Simulation summary

- rhombohedral Cr$_{2}$BiYO$_{6}$ (R3), +2.4% biaxial strain in the (0001) plane: DFT-PBE largest atomic spin magnetic moment 2.715 μB, strain energy E$_{s}$ 9.560 meV atom⁻¹, ⟨σ$_{∥}$⟩ (tension positive) 5.111 GPa
- Ba2LaMn3O7 (Pmmm): PBE+U largest atomic spin magnetic moment 4.380 μB
- rhombohedral silver chromium disulfide (AgCrS$_{2}$) (R3m): r2SCAN+rVV10 largest atomic spin magnetic moment 3.039 μB [expt.: ordered moment 2.66 μB (for Cr, 1.5 K, neutron powder diffraction)]
- orthorhombic MnCuCdO$_{4}$ (Cmcm): PBE+U largest atomic spin magnetic moment 3.080 μB
- triclinic MnCuO$_{2}$ (P$\bar{1}$), at 5 GPa: DFT-HSE06 largest atomic spin magnetic moment 3.722 μB [expt.: MnCuO2 (triclinic low-temperature crednerite (C-1 setting), P-1) at ambient pressure: ordered moment 3.03 μB (for Mn, 4 K, neutron powder diffraction)]
- tetragonal FeLi$_{2}$Te$_{2}$ (P$\bar{4}$m2): HSEsol (remark: not the ground state) largest atomic spin magnetic moment 3.588 μB
- orthorhombic VCoAgO$_{4}$ (Pnma): DFT-r2SCAN largest atomic spin magnetic moment 2.680 μB
- rhombohedral CrNaSSe (R3m): PBE+U largest atomic spin magnetic moment 3.106 μB
- orthorhombic VSrRbO$_{3}$ (Cmce): DFT-r2SCAN largest atomic spin magnetic moment 1.710 μB
- monoclinic FeLiF$_{4}$ (P2$_{1}$/c): PBE+U largest atomic spin magnetic moment 4.420 μB
- vanadium disulfide (VS$_{2}$), 2D form, +1% biaxial strain in its plane: PBE+U largest atomic spin magnetic moment 1.114 μB
- Sr3FeWO7 (I4mm): DFT-PBE largest atomic spin magnetic moment 3.473 μB
- monoclinic Ni$_{2}$FeLi$_{3}$O$_{6}$ (C2/m): PBE+U largest atomic spin magnetic moment 4.220 μB
- trigonal Ni$_{21}$Ti$_{5}$Sc$_{2}$ (P$\bar{3}$m1): DFT-PBE largest atomic spin magnetic moment 0.000 μB
- EuZnGa3 (Pm-3m): PBE+U largest atomic spin magnetic moment 6.710 μB
- ordered VSe$_{1.5}$Te$_{0.5}$, 2D form, -1.2% biaxial strain in its plane: DFT-PBE largest atomic spin magnetic moment 0.923 μB, strain energy E$_{s}$ 3.063 meV atom⁻¹, mean in-plane 2D stress (positive = tensile) -1.121 N/m
- CGT (CrGeTe$_{3}$), 2D form: DFT (LDA) largest atomic spin magnetic moment 3.423 μB
- perovskite TiFeO3 (Pnma), +2% biaxial strain in the (100) plane, other dimensions held: DFT-PBEsol (remark: not the ground state) largest atomic spin magnetic moment 3.593 μB, ⟨σ$_{∥}$⟩ (tension positive) 8.239 GPa [expt.: unstrained TiFeO3 (ilmenite, R-3): ordered moment 4 μB (for Fe)]
- hexagonal Ni$_{4}$LaC (P6/mmm): DFT-PBE largest atomic spin magnetic moment 0.000 μB
- monoclinic Mn$_{2}$OS (P2$_{1}$/m), -1.6% biaxial strain in the (100) plane: DFT-PBE largest atomic spin magnetic moment 4.070 μB
- MnP-type iron monophosphide, -1% biaxial strain in the (010) plane: DFT-PBEsol largest atomic spin magnetic moment 0.663 μB [expt.: unstrained FeP (Pnma): ordered moment 0.46 μB (for Fe, 4.2 K, Fe I site)]
- MgCoO2 (P3m1): DFT-r2SCAN (remark: not the ground state) largest atomic spin magnetic moment 2.631 μB
- orthorhombic Co$_{2}$In$_{2}$Bi$_{2}$O$_{9}$ (Pbam): DFT-r2SCAN largest atomic spin magnetic moment 0.000 μB
- KFeHfF7 (Cmcm): PBE+U largest atomic spin magnetic moment 3.800 μB